According to SevenNet-0 (machine-learned potential), chromium gallium carbide [R-3m, no. 166] has a bulk elastic modulus of 147 GPa. Measurements on Cr2GaC (P63/mmc) find a bulk modulus of 188 GPa (powder, synchrotron XRD in a diamond anvil cell to 50 GPa). At the MACE-MPA-0 (machine-learned potential) level, Ta2RuNiSn2 [I-42d] shows a bulk elastic modulus of 184 GPa. According to DFT (PBEsol), HfFe2Al [Immm, no. 71] has a bulk elastic modulus of 188 GPa. At the PET-OMAD-S+D3(BJ) (machine-learned potential) level, Cs2CaZn2Se3S [Cm, no. 8] shows a bulk elastic modulus of 33 GPa. At the DFT (PBEsol) level, SrRu2O6 [P63/mcm, no. 193] shows a bulk elastic modulus of 101 GPa. At the DFT (PBEsol) level, Pd3AuBi2Sb6 [R-3, no. 148] shows a bulk elastic modulus of 93 GPa. At the PET-OMat-S (machine-learned potential) level, V5Pt4Ni [P4/mmm, no. 123] shows a bulk elastic modulus of 225 GPa. At the r2SCAN meta-GGA level, Ta6PdRhPt4 [I4/mmm] shows a bulk elastic modulus of 256 GPa.